{"compound": "CaMg3Se4", "space_group": "Pm-3m, No. 221", "method": "PBE0", "calculated band-gap energy [eV]": 3.01}
{"compound": "Co2CrSe4", "space_group": "P-42m, No. 111", "method": "rVV10", "C13 [GPa]": 20.37, "C33 [GPa]": 32.30, "C44 [GPa]": 5.39, "maximum local spin moment [μB]": 0.890, "νH": 0.336}
{"compound": "S2Si", "space_group": "Pna2_1, No. 33", "method": "TASK", "calculated direct gap Eg,dir [eV]": 4.300}
{"compound": "O2PbV", "space_group": "R-3m, No. 166", "system": "+2% [11-20] uniaxial strain", "method": "PBEsol", "remark": "without LO-TO splitting", "ω_max(Γ) [1/cm]": 487}
{"compound": "MnPtZr", "space_group": "P4/nmm, No. 129", "method": "AM05", "remark": "not the ground state", "ΔHf [eV atom⁻¹]": -0.32}
{"compound": "Ir2Ni", "space_group": "Immm, No. 71", "method": "SevenNet-l3i5 (machine-learned potential)", "remark": "without LO-TO splitting", "ω_max(Γ) [1/cm]": 240}
{"compound": "Cl4CsF2KMn", "space_group": "I-4m2, No. 119", "method": "DD-r²SCANH", "magnetic moment [μB/atom]": 0.33}
{"compound": "LiYRhAs", "space_group": "F-43m", "method": "r2SCAN", "calculated density [g/cm3]": 6.930, "average distance from each atom to its closest neighbor [Å]": 2.772, "lattice parameter along the a axis [Å]": 6.401, "mean bond length between the As site and its 8 nearest neighbours [Å]": 2.772}
{"compound": "In2SbBi", "space_group": "P-4m2", "method": "r2SCAN", "remark": "without LO-TO splitting", "ω_max(Γ) [1/cm]": 166}
{"compound": "AgCa8Cu3", "space_group": "P422, No. 89", "method": "PBEsol", "atomic volume [Å^3/atom]": 27.9}
{"compound": "ordered Ti0.2Zr0.8", "space_group": "R-3m, No. 166", "method": "HSE06", "average DOS within approximately ±0.2 eV of the Fermi level [states/eV per atom]": 1.422}
{"compound": "Ta3NbV2N6", "space_group": "P-6", "method": "PBEsol", "ΔHf [eV atom⁻¹]": -1.23}
{"compound": "Li2Se3Sn", "space_group": "Imm2, No. 44", "method": "HSE06", "remark": "without LO-TO splitting", "ω_max(Γ) [1/cm]": 350}
{"compound": "Ca2N3Sb", "space_group": "C2/c, No. 15", "method": "r2SCAN", "atomic volume [Å^3/atom]": 15.9}
{"compound": "C2PSbY4", "space_group": "P-6m2, No. 187", "method": "r²SCAN-L", "ΔHf [eV atom⁻¹]": -0.88}
{"compound": "orthorhombic Se2Si", "experiment": "volume = 28.25 Å³/atom (diffraction)", "method": "r²SCAN+rVV10", "atomic volume [Å^3/atom]": 27.9}